Calculations on In₆P₅N (C222) with HSE06 yield a calculated minimum direct band gap of 0.751 eV. With DSH, we obtain for MgS (P4₂/mnm) a calculated minimum direct band gap of 5.479 eV. Calculations on ZnCd3S2Te2 (Cm) with r2SCAN50 yield a calculated minimum direct band gap of 3.740 eV. With rVV10, we obtain for CsYSnCl₆ (P312) (under biaxial strain of -2.25% in the (0001) plane) a calculated minimum direct band gap of 3.939 eV. With evGW0@r2SCAN, we obtain for Rb₂CdSnBr₆ (R3) a calculated minimum direct band gap of 3.801 eV. With r2SCAN, we obtain for black orthorhombic CsPbI₃ a calculated minimum direct band gap of 2.924 eV. With RS-DDH, we obtain for Sr₂Ta₂O₇ (Cmcm) (under 10 GPa pressure) a calculated minimum direct band gap of 5.036 eV. Measurements on Sr2Ta2O7 (Cmcm) at ambient pressure find a band gap of 4.55 eV (powder). Calculations on LaSF (R3̄m) with GW (G0W0@r2SCAN) yield a calculated minimum direct band gap of 4.551 eV. In experiments on LaSF (P4/nmm), the band gap is 2.8 eV (optical absorption edge).